MnB₂GeO₆ (R3̄, #148), spins alternating (0001) planes by DFT-PBEsol → V/N 9.1 A^3/atom
Al₇P₆Sb (Cm, #8), +1.5% uniaxial strain along [010] by GFN1-xTB (tight binding) → V/N 22.0 A^3/atom
Mg₃HgSe₂Te₂ (Amm2, #38) by DFT-HSE06 → V/N 30.4 A^3/atom
Ba₂SrUO₆ (Fm3̄m, #225) by MACE-MPA-0 (machine-learned potential) → V/N 18.2 A^3/atom
C₈H₅ClP₄ (P1̄, #2) by PET-OMat-S+D3(BJ) (machine-learned potential) → V/N 12.5 A^3/atom
Ba2AgCuTe2F2 (P-4m2) by DFT-r2SCAN → V/N 24.1 A^3/atom
Ti₂SnSe₆ (P3̄1m, #162) by rev-vdW-DF2 → V/N 23.2 A^3/atom
CSe₂ (carbon diselenide) (P4₂/mnm, #136) by PBEsol+D3 (remark: doubtful: it relaxed to a cell whose proportions differ from the given one's by over 8%) → V/N 27.8 A^3/atom
Pb₂SeTe (R3̄m, #166) by DFT-r2SCAN → V/N 32.1 A^3/atom
AuSe (gold monoselenide) (C2/c, #15) by TM → V/N 21.6 A^3/atom [measured: AuSe (C2/m): volume = 23.11 Å³/atom (diffraction)]
Ti3As (Pm-3n) by MACE-MPA-0 (machine-learned potential) → V/N 15.5 A^3/atom
AuCuTe (Cmcm, #63) by DFT-PBEsol → V/N 21.4 A^3/atom